{"compound": "TaMoN2", "space_group": "P-6m2", "method": "r²SCAN", "mean density of states in a window of roughly ±0.2 eV centred on EF [states/eV per atom]": 0.453, "avg. Fermi velocity vF [10⁵ m/s]": 4.744, "Voigt–Reuss–Hill shear modulus [GPa]": 193.9, "modulus of elasticity (Hill average) [GPa]": 492.4, "C11 [GPa]": 625.9, "C12 [GPa]": 178.6}
{"compound": "PtTe", "space_group": "P6_3/mmc", "method": "GGA-PBEsol", "crystal density [g/cc]": 12.51, "mean distance to the closest neighbouring atom [Å]": 2.787, "lattice parameter a [Å]": 4.226, "unit-cell parameter c [Å]": 5.537, "average of the 6 shortest interatomic distances from the Pt site [Å]": 2.793, "experiment": "a = 4.111, c = 5.446 Å (diffraction)"}
{"compound": "TaTiNbN3", "space_group": "I4mm", "method": "MACE-MPA-0 (machine-learned potential)", "remark": "without LO-TO splitting", "maximum zone-center phonon frequency (no LO-TO splitting) [cm-1]": 528}
{"compound": "rock-salt ZrN", "space_group": "Fm-3m", "system": "at 4 GPa", "method": "GGA-PBE", "mean density of states in a window of roughly ±0.2 eV centred on EF [states/eV per atom]": 0.329, "avg. Fermi velocity vF [10⁵ m/s]": 10.34}
{"compound": "Pt7Cu", "space_group": "Fm-3m", "method": "GGA-PBEsol", "volume [Å^3/atom]": 14.6, "experiment": "volume 14.77 Å³/atom (diffraction)"}
{"compound": "AuCuIn2", "space_group": "P-3m1", "method": "GGA-PBEsol", "crystal density [g/cc]": 10.16, "mean distance to the closest neighbouring atom [Å]": 2.656, "lattice parameter a [Å]": 4.211, "unit-cell parameter c [Å]": 5.216, "average of the 6 shortest interatomic distances from the In site [Å]": 2.761}
{"compound": "AlB2-type TiB2", "method": "r²SCAN", "mean density of states in a window of roughly ±0.2 eV centred on EF [states/eV per atom]": 0.129, "Voigt–Reuss–Hill shear modulus [GPa]": 268.1, "modulus of elasticity (Hill average) [GPa]": 599.0, "C11 [GPa]": 678.1, "C12 [GPa]": 67.39, "C13 [GPa]": 102.5, "experiment": "shear modulus 259 GPa (hexagonal, average shear modulus), Young's modulus 550 GPa (ceramic, hot-pressed), C11 690 GPa (single crystal), C12 48.98 GPa (single crystal, 300 K), C13 101 GPa (hexagonal)"}
{"compound": "2H-SnS2", "system": "pressurized to 0.5 GPa", "method": "HSE", "calculated Eg^dir [eV]": 2.632, "experiment": "SnS2 (CdI2 type (C6), P-3m1) at ambient pressure: smallest direct gap 2.88 eV (direct transition, optical absorption)"}
{"compound": "body-centered cubic V", "system": "+1% (001) biaxial strain, out-of-plane dimension fixed", "method": "r²SCAN", "calculated energy gap [eV]": 0.00, "experiment": "unstrained V (Im-3m): band gap 0 eV (a metal, no gap)"}
{"compound": "Pt2Ga3", "space_group": "P-3m1", "system": "at the lattice parameters of Ni2Ga3", "method": "GGA-PBEsol", "mean density of states in a window of roughly ±0.2 eV centred on EF [states/eV per atom]": 0.172, "directionally averaged bare plasma frequency [eV]": 6.060, "ab-plane unscreened plasma frequency [eV]": 6.657, "c-axis Drude plasma frequency [eV]": 4.642, "orientationally averaged ρλ figure of merit [10⁻¹⁶ Ω m²]": 14.71, "in-plane ρ0 × λ (⊥ c) [10⁻¹⁶ Ω m²]": 12.27}
{"compound": "A15 V3Sn", "method": "GGA-PBE", "minimum optical phonon frequency ω_min at the Γ point (imaginary modes negative) [cm-1]": 86.52}
{"compound": "YRu2Si2", "space_group": "I4/mmm", "method": "PET-OMAD-S (machine-learned potential)", "Voigt–Reuss–Hill shear modulus [GPa]": 72.31, "modulus of elasticity (Hill average) [GPa]": 186.5, "C11 [GPa]": 258.6, "C12 [GPa]": 96.48, "C13 [GPa]": 107.2, "C33 [GPa]": 198.2}
{"compound": "YLuNi2Sb2", "space_group": "P-4m2", "method": "PET-OMAD-S (machine-learned potential)", "volume [Å^3/atom]": 20.2}
{"compound": "Zr2RuC", "space_group": "P6_3/mmc", "method": "MACE-MPA-0 (machine-learned potential)", "C44 [GPa]": 37.08, "Poisson's ratio (Voigt–Reuss–Hill average)": 0.328, "vL (polycrystal) [km s⁻¹]": 5.354, "aggregate shear-wave velocity VS [km s⁻¹]": 2.706, "Debye temperature from elastic constants [K]": 360.7}
{"compound": "zinc-blende ZnO", "method": "GGA-PBEsol", "direction-averaged hole mass mh (harmonic mean) [m₀]": 0.346, "Voigt–Reuss–Hill shear modulus [GPa]": 38.86, "modulus of elasticity (Hill average) [GPa]": 107.1, "C11 [GPa]": 171.9, "C12 [GPa]": 134.4, "experiment": "ZnO (wurtzite, P63mc): hole mass 0.59 m_e, Young's modulus 124 GPa (Voigt average from measured single-crystal stiffnesses); ZnO (zincite, P63mc): shear modulus 46.3 GPa (single crystal, 298 K, constant electric field)"}
{"compound": "galena (PbS)", "space_group": "Fm-3m", "system": "pressurized to 1 GPa", "method": "GGA-PBEsol", "bulk modulus B0 [GPa]": 65, "experiment": "PbS (galena, Fm-3m) at ambient pressure: bulk modulus 52.88 GPa (298 K)"}
{"compound": "half-Heusler LiZnAs", "space_group": "F-43m", "system": "(001) plane strained biaxially by -3%", "method": "GGA-PBEsol", "remark": "without LO-TO splitting", "maximum zone-center phonon frequency (no LO-TO splitting) [cm-1]": 361}
{"compound": "HfZrCO", "space_group": "P3m1", "method": "GGA-PBEsol", "bulk resistivity at room temperature [μΩ cm]": 43.0}
{"compound": "LiZn3", "space_group": "P6_3/mmc", "method": "revTPSS", "remark": "doubtful: it includes the strain energy of another functional's geometry", "ΔEf [eV/atom]": -0.13}
{"compound": "Ti2TaWN2", "space_group": "P4mm", "method": "revPBE", "volume [Å^3/atom]": 12.6}
{"compound": "RhCuIn2", "space_group": "P4/mmm", "method": "GGA-PBEsol", "crystal density [g/cc]": 10.09, "mean distance to the closest neighbouring atom [Å]": 2.767, "lattice parameter a [Å]": 3.244, "unit-cell parameter c [Å]": 6.197, "average of the 8 shortest interatomic distances from the In site [Å]": 2.768}
{"compound": "ScInN2", "space_group": "P3m1", "method": "WC", "remark": "doubtful", "direction-averaged hole mass mh (harmonic mean) [m₀]": 0.576}
{"compound": "TiMo2", "space_group": "I4/mmm", "method": "PET-OMat-S (machine-learned potential)", "ΔEf [eV/atom]": -0.15}
{"compound": "AlCu", "space_group": "P3m1", "method": "GGA-PBE", "mean density of states in a window of roughly ±0.2 eV centred on EF [states/eV per atom]": 0.293, "avg. Fermi velocity vF [10⁵ m/s]": 7.702, "directionally averaged bare plasma frequency [eV]": 6.939, "ab-plane unscreened plasma frequency [eV]": 6.873, "c-axis Drude plasma frequency [eV]": 7.068, "orientationally averaged ρλ figure of merit [10⁻¹⁶ Ω m²]": 10.09}